Calculated properties

tungsten sulfide selenide (WSeS) in P$\bar{3}$m1, two-dimensional crystal, 3L | LAK | calculated minimum direct energy gap 1.923 eV; vs experimental value: WSeS (alloy, P63/mmc): optical gap 1.77 eV (1 layer, micro-photoluminescence peak)
wurtzite CdTe in P63mc, (10-10) surface, 12.1 Å film | PBE0@PBE | calculated minimum direct energy gap 2.543 eV; vs experimental value: CdTe (P63mc): band gap 1.47 eV (film, UV-Vis absorption)
zinc-blende magnesium selenide in F$\bar{4}$3m, (110) face, d$_{slab}$ = 8.4 Å | HSE06@PBE | calculated minimum direct energy gap 3.737 eV; vs experimental value: bulk MgSe (zinc blende, F-43m): band gap 4.05 eV (300 K)
GeSiO$_{4}$ in C222$_{1}$, (110) face, d$_{slab}$ = 10.0 Å | vdW-DF-cx | calculated minimum direct energy gap 3.889 eV
indium(II) selenide (InSe) in R3m | DFT-LDA (remark: doubtful: the gap is so narrow that the bands may be crossed or inverted) | calculated minimum direct energy gap 0.136 eV; vs experimental value: smallest direct gap 1.35 eV (rhombohedral)
W$_{2}$S$_{3}$Se in P2/m, two-dimensional crystal, number of layers: 1 | PBE0@PBE | calculated minimum direct energy gap 3.057 eV
In$_{3}$GaP$_{2}$As$_{2}$ in Cm, (010) face, d$_{slab}$ = 4.2 Å | GGA-PBE | calculated minimum direct energy gap 1.903 eV
rutile-type magnesium dihydride, (001) face, d$_{slab}$ = 6.0 Å | GGA-PBE | calculated minimum direct energy gap 4.075 eV
PbZnSSe in P6$_{3}$mc | HSE06@PBE | calculated minimum direct energy gap 1.950 eV
β-trigermanium tetranitride | GGA-PBE | calculated minimum direct energy gap 2.178 eV
Bi$_{2}$SbAsSeTe$_{5}$ in Pm, two-dimensional crystal, number of layers: 1 | PBE+D4 | calculated minimum direct energy gap 0.828 eV
Sn3Se4S2 in P-1, sheet, 1 layer | HSE06@PBE | calculated minimum direct energy gap 2.076 eV
Al$_{2}$SeS in P$\bar{3}$m1, two-dimensional crystal, 3L | r²SCAN | calculated minimum direct energy gap 2.838 eV
In3AlGa2P3As3 in Cm, (010) surface, 12.2 Å film | r²SCAN+D3(BJ) | calculated minimum direct energy gap 1.558 eV
rock-salt NaCl in Fm$\bar{3}$m, (110) face, d$_{slab}$ = 10.0 Å | DFT-LDA | calculated minimum direct energy gap 4.028 eV; vs experimental value: bulk NaCl (Fm-3m): band gap 8.81 eV
Cs2CdF4 in I4/mmm, (001) surface, 22.3 Å film | HSE | calculated minimum direct energy gap 6.535 eV